- AlCoNiTi (space group P4mm): MACE-MPA-0 (machine-learned potential) volume 12.6 Å³/atom
- CdS₂Zn (space group R3m): PET-OMat-S (machine-learned potential) volume 23.1 Å³/atom
- InNb₆Sn (space group Pm-3): MACE-MPA-0 (machine-learned potential) volume 19.0 Å³/atom
- Al₂Cs₂O₉V₂ (space group P-1): PBE+U volume 19.4 Å³/atom
- Ni₅Pd₃ (space group P2/m): GGA-PBEsol volume 12.1 Å³/atom
- α-CTa₂ (space group P-3m1): PW91 volume 14.0 Å³/atom; vs measured: volume 13.77 Å³/atom (293 K, diffraction)
- WMo3N4 (space group Fmm2): r²SCAN volume 10.0 Å³/atom
- CdZnTe2 (space group P3m1), at 1.5 GPa: revPBE+U volume 32.3 Å³/atom